At the PBEsol level, a substitutional C impurity at the N site in HfAlN [Pmn21] (12.5% C) shows an a-axis length of 3.077 angstrom, a lattice constant b of 5.072 angstrom, a c-axis lattice parameter of 4.999 angstrom, a mean distance between the dopant and its 3 nearest neighbours of 1.998 angstrom and a change in average atomic volume of -0.033 %. At the PBE level, MnP-type NiSi [Pnma] shows an a-axis length of 5.198 angstrom, a lattice constant b of 3.338 angstrom, a c-axis lattice parameter of 5.637 angstrom, a mass per unit volume of 5.893 g cm⁻³, an average nearest-neighbour interatomic distance of 2.288 angstrom and a minimum atomic pair distance r_min of 2.288 angstrom. Measurements on it find a = 5.182, b = 3.334, c = 5.619 Å (powder X-ray diffraction, on the paper's own axes) and a density of 5.86 g/cm³ (B31 (MnP type)). According to PBE, Fe3O4 [I41/amd] (remark: not the ground state) has an a-axis length of 6.022 angstrom and a c-axis lattice parameter of 8.520 angstrom. At the PBEsol level, Ga3AlAs3Sb [Pm] shows an a-axis length of 7.101 angstrom, a lattice constant b of 4.104 angstrom and a c-axis lattice parameter of 7.115 angstrom. According to PBE, monoclinic HfO2 has an a-axis length of 5.141 angstrom, a lattice constant b of 5.190 angstrom, a c-axis lattice parameter of 5.325 angstrom and an interaxial angle β in the conventional cell of 99.69 degrees. In the lab, it shows a = 5.116, b = 5.172, c = 5.295 Å (on the paper's own axes). According to LDA, a substitutional Cl impurity at the O site (next to 1 Ti and 2 V) in TiVO4 [Pmn21] (12.5% Cl) has an a-axis length of 2.909 angstrom, a lattice constant b of 9.397 angstrom, a c-axis lattice parameter of 4.703 angstrom, a mean distance between the dopant and its 3 nearest neighbours of 2.412 angstrom and a change in average atomic volume of 8.965 %. At the PBEsol level, a substitutional Ge impurity at the Al site (next to 6 Al, 3 Nb and 3 Ti) in TiNb3Al2C2 [P3m1] (1 in 8) shows an a-axis length of 3.070 angstrom, a c-axis lattice parameter of 13.76 angstrom, a mean distance between the dopant and its 12 nearest neighbours of 2.945 angstrom and a change in average atomic volume of -0.426 %. At the r2SCAN level, BaSrHf2O6 [P4/mmm] shows an a-axis length of 4.134 angstrom, a c-axis lattice parameter of 8.268 angstrom, a mass per unit volume of 7.965 g cm⁻³, an average nearest-neighbour interatomic distance of 2.229 angstrom and an average distance from Sr to its 12 nearest neighbors of 2.899 angstrom. At the r2SCAN level, WReO6 [Cmmm] shows an a-axis length of 7.367 angstrom, a lattice constant b of 12.77 angstrom and a c-axis lattice parameter of 7.578 angstrom. According to LDA, a substitutional vanadium impurity at the W site in WMo2C3 [P-6m2] (1 in 4) has an a-axis length of 2.870 angstrom, a c-axis lattice parameter of 8.360 angstrom, a mean distance between the dopant and its 6 nearest neighbours of 2.149 angstrom and a change in average atomic volume of -1.073 %. At the PBEsol level, ordered In0.25Al0.75N [Cm] shows an a-axis length of 11.78 angstrom, a lattice constant b of 3.206 angstrom, a c-axis lattice parameter of 5.575 angstrom, a mass per unit volume of 4.491 g cm⁻³, an average nearest-neighbour interatomic distance of 1.921 angstrom and an interaxial angle β in the conventional cell of 117.8 degrees. At the r2SCAN+D3(BJ) level, rhombohedral SbI3 [R-3] shows an a-axis length of 7.446 angstrom, a c-axis lattice parameter of 20.81 angstrom, a mass per unit volume of 5.011 g cm⁻³, an average nearest-neighbour interatomic distance of 3.001 angstrom and an average spacing between neighboring layers of 6.937 angstrom. Experiment gives it a = 7.505, c = 20.966 Å (rhombohedral, 300 K, hexagonal setting, synchrotron powder XRD) and a density of 4.92 g/cm³ (rhombohedral, 298 K). At the rVV10 level, a substitutional Bi impurity at the Pt site (next to 3 S and 3 Se) in Pt3S4Se2 [P-3m1] (8.33% Bi) shows an a-axis length of 3.705 angstrom, a c-axis lattice parameter of 15.60 angstrom, a mean distance between the dopant and its 6 nearest neighbours of 2.772 angstrom and a change in average atomic volume of 2.704 %. According to PBE, P substituting for S in Li2Mg3As2S [P4/mmm] (1 in 4) has an a-axis length of 3.828 angstrom, a c-axis lattice parameter of 9.979 angstrom, a mean distance between the dopant and its 6 nearest neighbours of 2.569 angstrom and a change in average atomic volume of 0.828 %. According to PBE, HfZrTiN3 [P3m1] has an a-axis length of 3.169 angstrom and a c-axis lattice parameter of 7.711 angstrom. According to r2SCAN, ordered In2S2.5Se0.5 [C2] has an a-axis length of 11.55 angstrom, a lattice constant b of 6.645 angstrom and a c-axis lattice parameter of 7.147 angstrom. According to PBEsol, Ga substituting for Al (site 4 of 5) in In2Al5AsSb6 [P1] (1 in 10) has an a-axis length of 4.376 angstrom, a lattice constant b of 9.763 angstrom, a c-axis lattice parameter of 10.69 angstrom, a mean distance between the dopant and its 4 nearest neighbours of 2.650 angstrom and a change in average atomic volume of -0.139 %. At the PBEsol level, AgAlTe2 [Pm] shows an a-axis length of 7.409 angstrom, a lattice constant b of 7.802 angstrom, a c-axis lattice parameter of 7.466 angstrom and an interaxial angle β in the conventional cell of 93.18 degrees. At the PBEsol level, a 2D sheet of SnBiSbTe4 shows an a-axis length of 4.321 angstrom and an out-of-plane distance between the outermost atoms of 11.08 angstrom. According to PBEsol, ZrSiTe [P4/nmm] has an a-axis length of 3.698 angstrom and a c-axis lattice parameter of 9.124 angstrom. In experiments on it, a = 3.69, c = 9.56 Å (PbFCl type, X-ray diffraction). At the PBE level, alpha-Ta2C [P-3m1] shows an a-axis length of 3.124 angstrom, a c-axis lattice parameter of 4.962 angstrom, a mass per unit volume of 14.80 g cm⁻³, an average nearest-neighbour interatomic distance of 2.197 angstrom and a minimum atomic pair distance r_min of 2.197 angstrom. In experiments on it, a = 3.105, c = 4.944 Å (hcp) and the density is 15.1 g/cm³ (298 K). According to PBE, a substitutional Sn impurity at the Al site (site 4 of 4) in ordered In0.5Al0.5P [P1] (1 in 8) has an a-axis length of 4.098 angstrom, a lattice constant b of 9.086 angstrom, a c-axis lattice parameter of 10.75 angstrom, a mean distance between the dopant and its 4 nearest neighbours of 2.588 angstrom and a change in average atomic volume of 1.981 %. At the PBEsol level, AlGaAs2 [Cm] shows an a-axis length of 14.91 angstrom, a lattice constant b of 4.015 angstrom, a c-axis lattice parameter of 9.578 angstrom and an interaxial angle β in the conventional cell of 105.8 degrees. According to PBEsol, Ba2RuTaO6 [P4/mmm] has an a-axis length of 4.043 angstrom, a c-axis lattice parameter of 8.027 angstrom, a mass per unit volume of 8.260 g cm⁻³, an average nearest-neighbour interatomic distance of 2.145 angstrom and an average distance from Ta to its 6 nearest neighbors of 2.001 angstrom. According to PBEsol, a 2D sheet of ScNbN2Br2 has an a-axis length of 3.485 angstrom, a lattice constant b of 3.999 angstrom and an out-of-plane distance between the outermost atoms of 5.722 angstrom. According to r2SCAN+D3(BJ), alpha-BeCl2 [Ibam] has an a-axis length of 5.144 angstrom, a lattice constant b of 9.683 angstrom and a c-axis lattice parameter of 5.201 angstrom. In the lab, it shows a = 5.285, b = 9.807, c = 5.227 Å (diffraction, on the paper's own axes). At the PBE+D3(BJ) level, SnSSe [P63mc] (under +0.75% of biaxial strain in the (0001) plane (on the ordered crystal's own axes)) shows an a-axis length of 3.779 angstrom and a c-axis lattice parameter of 11.84 angstrom. According to PBEsol, YNbO4 [P21] has an a-axis length of 5.158 angstrom, a lattice constant b of 5.177 angstrom and a c-axis lattice parameter of 5.333 angstrom. According to r2SCAN, CsIO3 [R3m] has an a-axis length of 6.632 angstrom and a c-axis lattice parameter of 8.117 angstrom. As measured, it has a = 6.605 Å. At the PBE level, GeSiN2O [Cc] shows an a-axis length of 9.211 angstrom, a lattice constant b of 5.685 angstrom, a c-axis lattice parameter of 5.032 angstrom, a mass per unit volume of 3.649 g cm⁻³, an average nearest-neighbour interatomic distance of 1.708 angstrom and an interaxial angle β in the conventional cell of 90.72 degrees. According to rev-vdW-DF2, ordered MoSe0.5Te1.5 [P21/m] has an a-axis length of 6.014 angstrom, a lattice constant b of 3.475 angstrom, a c-axis lattice parameter of 13.92 angstrom and an interaxial angle β in the conventional cell of 90.81 degrees. At the PBE level, SnO2 [P3121] shows an a-axis length of 5.482 angstrom, a c-axis lattice parameter of 6.383 angstrom, a mass per unit volume of 4.520 g cm⁻³, an average nearest-neighbour interatomic distance of 1.968 angstrom and an average distance from Sn to its 4 nearest neighbors of 1.972 angstrom. Experiment gives SnO2 (cassiterite, P42/mnm) a density of 6.99 g/cm³ (gem-quality mineral).